- C2Si in P3m1, No. 156, -3.6% (0001) biaxial strain, out-of-plane dimension fixed: HSE06@PBE calculated minimum direct band gap 3.938 eV
- PbTe in Fm-3m, on the lattice of SnTe: PBE calculated minimum direct band gap 0.531 eV [lab value: unstrained PbTe (rocksalt, Fm-3m): smallest direct gap 0.32 eV (300 K)]
- tetragonal FLaO: LAK calculated minimum direct band gap 4.988 eV
- CdGe2I6 in P-3m1, No. 164: HSE06@PBE calculated minimum direct band gap 2.689 eV
- Ruddlesden-Popper Ba2O4Sn, biaxial ε_∥ = -1.5%, (110) plane: PBEsol calculated minimum direct band gap 3.268 eV
- alpha-GaHO2 in Pnma, No. 62, uniaxial strain ∥ [010]: -0.75%: HSE06@PBE calculated minimum direct band gap 5.401 eV [lab value: GaHO2 (Pnma): band gap 4.9 eV (nanostructure, UV-vis absorption)]
- zinc-blende CdTe in F-43m: PBEsol calculated minimum direct band gap 0.674 eV [lab value: band gap 1.56 eV (bulk)]
- CdPb5S4Se2 in C2/m, No. 12: rSCAN calculated minimum direct band gap 1.194 eV
- MoSe3TeW in P3m1, No. 156: PBE calculated minimum direct band gap 0.955 eV
- GeO7SiY2 in C2/m, No. 12, uniaxial strain ∥ [100]: -3%: r²SCAN calculated minimum direct band gap 5.077 eV
- Ba2ScNbO6 in I4/mmm, on the lattice of Sr2ScNbO6: PBE calculated minimum direct band gap 2.763 eV
- CdZnSc4O8 in F-43m, +4.5% shear strain between [110] and [001]: HSE06 calculated minimum direct band gap 4.626 eV
- GaAl2N3 in P-3m1: HSE06@PBE calculated minimum direct band gap 3.941 eV [lab value: GaAl2N3 (alloy, P63mc): band gap 4.87 eV (film, optical transmittance and reflectance)]
- beta-SSn in Cmcm, No. 63, uniaxial strain ∥ [001]: -0.8%: LDA (remark: doubtful: the gap is so narrow that the bands may be crossed or inverted) calculated minimum direct band gap 0.822 eV [lab value: unstrained SSn (orthorhombic puckered-layer (Pmcn), Pnma): smallest direct gap 1.28 eV (300 K, polarized reflection/transmission)]
- MgZnSe2 in R-3m, at 1 GPa: WC calculated minimum direct band gap 0.597 eV
- KAlHf2O6 in P4/mmm: PBE calculated minimum direct band gap 0.567 eV